{"formula": "MnAl2", "sg": "P4/mmm", "xc": "DFT (PBEsol)", "volume per atom [Å³/atom]": 15.6}
{"formula": "trigonal GeSn₅C₂", "sg": "P3m1, #156", "xc": "r2SCAN meta-GGA", "volume per atom [Å³/atom]": 22.8}
{"formula": "tetragonal RhMo₂Ta₃", "sg": "P4/mmm, #123", "xc": "rev-vdW-DF2", "volume per atom [Å³/atom]": 16.4}
{"formula": "tetragonal AgPt₂Hf", "sg": "I4/mmm, #139", "xc": "LAK", "volume per atom [Å³/atom]": 17.3}
{"formula": "layered lithium cobaltate", "case": "+1.2% uniaxial strain along [1-100]", "xc": "DFT (PBEsol)", "volume per atom [Å³/atom]": 7.9, "lab value": "unstrained LiCoO2 (R-3m): volume = 8.04 Å³/atom (298 K, diffraction)"}
{"formula": "CsScGeBr6", "sg": "P312", "case": "at 1 GPa", "xc": "DFT (PBEsol)", "volume per atom [Å³/atom]": 35.4}
{"formula": "Ca4Pt", "sg": "Pm-3m", "xc": "PET-OMat-S (machine-learned potential)", "volume per atom [Å³/atom]": 36.4}
{"formula": "rock-salt NbC", "sg": "Fm-3m", "case": "+1.5% uniaxial strain along [111]", "xc": "DFT (PBEsol)", "volume per atom [Å³/atom]": 11.1, "lab value": "unstrained NbC (Fm-3m): volume = 11.16 Å³/atom (diffraction)"}